DFT results

compound & symmetry & case & functional & remark & result & experiment \\
\hline
Sc2PbHfO6 & R-3 & at 3 GPa & PBE & doubtful & direction-averaged hole mass m$_h$ (harmonic mean) 2.693 mₑ & - \\
Cs2PbSnBr6 & P4/m & - & PBEsol+D3(BJ) & - & conduction-band effective mass 0.17 mₑ & - \\
hexagonal AgCl & #186 & - & PBE+D3 & doubtful: it relaxed to a cell whose proportions differ from the given one's by over 8%; without LO-TO splitting & top zone-centre optical mode 180 cm^-1 & AgCl (Fm-3m): highest zone-centre phonon = 119 cm⁻¹ (25 K, far-infrared reflection) \\
hcp Ag & #194 & initial structure: hcp & PBE & doubtful: it includes the strain energy of another functional's geometry & ΔE relative to P63/mmc 2.46 meV atom⁻¹ & - \\
tetragonal CoNi$_2$Fe & #123 & - & PBE & - & formation energy -0.07 eV per atom & - \\
zinc blende SiGe & #216 & - & SevenNet-0 (machine-learned potential) & - & cell volume per atom 21.9 Å^3/atom & - \\
cubic NiSi & #225 & - & PBEsol & - & formation energy -0.02 eV per atom & NiSi (Pnma): formation enthalpy = -20.6 kcal/mol (298 K) \\
hexagonal CsCrTe$_2$O$_6$ & #186 & - & PBE+U & - & largest single-site spin moment (m$_{max}$) 2.930 Bohr magnetons & - \\
Na2V3S6Te & P-62m & - & r2SCAN & - & cell volume per atom 18.9 Å^3/atom & - \\
rhombohedral RuCo$_3$GeSi$_3$ & #146 & at p = 7.5 GPa & MACE-MPA-0 (machine-learned potential) & - & cell volume per atom 11.4 Å^3/atom & - \\
AuAg3 & Pmmn & +1.2% uniaxial strain along [010] & PET-OMat-S (machine-learned potential) & - & E(ε) − E(0) 0.749 meV atom⁻¹; uniaxial normal stress (compression negative) 1.124 GPa & - \\
tetragonal Ba$_2$ZrTiO$_6$ & #123 & - & PBEsol & - & cell volume per atom 13.6 Å^3/atom & - \\